Computed values

According to hybrid DFT (HSE06), HfAsP (P4/nmm) has a calculated band gap of 0.00 eV.

According to HSE12s, a (0001) thin film of NiCu2Al2 (thickness t ≈ 10 Å (ordered-cell indices), Mn substitution at the outermost Al sites) has a calculated band gap of 0.00 eV.

According to DFT (LDA), the (110) surface of Al4Si (I4/m) (13.2 Å film) has a calculated band gap of 0.00 eV.

At the r2SCAN+rVV10 level, the (001) facet of Pd2Te (I4/mmm) (film 16.5 angstroms in thickness) shows a calculated band gap of 0.00 eV.

According to DFT (PBEsol), a (110) film of TiMnIrZn (about 8 Å thick) has a calculated band gap of 0.00 eV.

According to hybrid DFT (HSE06), a (001) thin film of NiHfAs2 (thickness t ≈ 13 Å (ordered-cell indices), P substitution at the outermost As sites) has a calculated band gap of 0.00 eV.

At the hybrid DFT (HSE06) level, the (11-20) surface of CaRuGa2 (R-3m) (6.3 Å film) shows a calculated band gap of 0.00 eV.

According to hybrid DFT (HSE06), Ti3SnO8 (Immm) has a calculated band gap of 3.42 eV.

At the HSE03+SOC level, the (101) facet of IrIn2 (I4/mcm) (film 6.4 angstroms in thickness) shows a calculated band gap of 0.00 eV.

According to hybrid DFT (HSE06), the (100) surface of CaZn2AlSi (I-4m2) (10.0 Å film) has a calculated band gap of 0.00 eV.

At the mBEEF level, Mg2Hg2Se3S (Pm) shows a calculated band gap of 1.12 eV.

According to HSE12s, the (111) surface of Sc6Si2C (Fm-3m) (5.0 Å film) has a calculated band gap of 0.00 eV.

According to hybrid DFT (HSE06), the (110) facet of AuAgIn (I4mm) (film 6.7 angstroms in thickness) has a calculated band gap of 0.00 eV.

According to HSEsol, the (110) facet of Ag3Al7 (C2/m) (film 11.5 angstroms in thickness) has a calculated band gap of 0.00 eV.

At the DFT (PBEsol) level, a (110) thin film of MgYPdAu (thickness ≈ 12 Å, Ag substituted for the outermost Au) shows a calculated band gap of 0.00 eV.

At the hybrid DFT (HSE06) level, Li3Al2GaO6 (C2/m) shows a calculated band gap of 7.09 eV.

According to OFR2, TiCoNiZn (F-43m) has a calculated band gap of 0.00 eV.

According to hybrid DFT (HSE06), the (100) surface of zircon-type LuVO4 (I41/amd) (7.0 Å film) has a calculated band gap of 4.79 eV. When bulk LuVO4 (I41/amd) is measured, the band gap is 3.79 eV (normal-incidence reflectance maximum).

At the PBEsol+D3 level, the (0001) facet of Sn (P6_3/mmc) (7.6 Å thick hydrogen-passivated film) shows a calculated band gap of 0.34 eV. Experiment gives bulk Sn (α) a band gap of 0.0 eV (300 K, direct).

According to hybrid DFT (HSE06), Pd2Al (I4/mmm) has a calculated band gap of 0.00 eV.

At the hybrid DFT (HSE06) level, the (0001) facet of MnFe4 (R-3m) (film 4.0 angstroms in thickness) shows a calculated band gap of 0.00 eV.

At the hybrid DFT (HSE06) level, the (101) facet of BaBe2N2 (I4/mcm) (film 9.3 angstroms in thickness) shows a calculated band gap of 2.44 eV.

According to HISS, NaSnF2Cl (P2_1/m) has a calculated band gap of 4.89 eV.

According to hybrid DFT (HSE06), the (100) facet of CsBeF3 (P2_12_12_1) (film 7.2 angstroms in thickness) has a calculated band gap of 8.06 eV.